Calculated properties

MgBa2B2S6 (space group C2/m, No. 12)
functional: DFT-r2SCAN
volume: 22.7 Å³ per atom

Rb2EuGaSi4O12 (space group C2/c)
functional: DFT-r2SCAN
volume: 15.5 Å³ per atom
experiment: volume 15.45 Å³/atom (293 K, diffraction)

AlFeMnTi (space group F-43m, No. 216)
functional: DFT-r2SCAN
volume: 13.8 Å³ per atom

In4Ti2Hf3 (space group C2/m, No. 12)
functional: DFT-r2SCAN
volume: 20.7 Å³ per atom

HgAgKBr5 (space group C2/c, No. 15)
functional: r2SCAN+rVV10
volume: 32.3 Å³ per atom

Al2ZrHf (space group Amm2, No. 38)
functional: DFT-r2SCAN
volume: 19.2 Å³ per atom

IrCrTe (space group Amm2, No. 38)
functional: r2SCAN+rVV10
volume: 20.6 Å³ per atom

CsCrUS4 (space group P-1)
functional: r2SCAN+rVV10
volume: 27.2 Å³ per atom

Zr6CS3 (space group P21/c, No. 14)
functional: DFT-r2SCAN
volume: 17.6 Å³ per atom

PuGeOSe2 (space group P21/m, No. 11)
functional: DFT-r2SCAN
volume: 20.1 Å³ per atom

Al2Pt2Sr (space group I4/mmm, No. 139)
functional: DFT-r2SCAN
volume: 19.8 Å³ per atom

Pt6MgSb (space group P4/mmm, No. 123)
functional: DFT-r2SCAN
volume: 15.8 Å³ per atom